CdMgI4 (C2/m, monoclinic) / PBE0@PBE / calculated Eg 3.89 eV
MnP-type CrP(001) surface (Pnma, orthorhombic), t_film = 5.9 Å / GGA-PBE / calculated Eg 0.00 eV
orthorhombic MgGeN2(010) surface, t_film = 10.0 Å / LDA / calculated Eg 2.00 eV; vs lab value: MgGeN2 (Pna21): band gap = 4.28 eV (film, optical transmittance)
CoB(100) surface (Pnma, orthorhombic), t_film = 10.3 Å / GGA-PBE / calculated Eg 0.00 eV; vs lab value: bulk CoB (Pnma): band gap = 0 eV (a metal, no gap)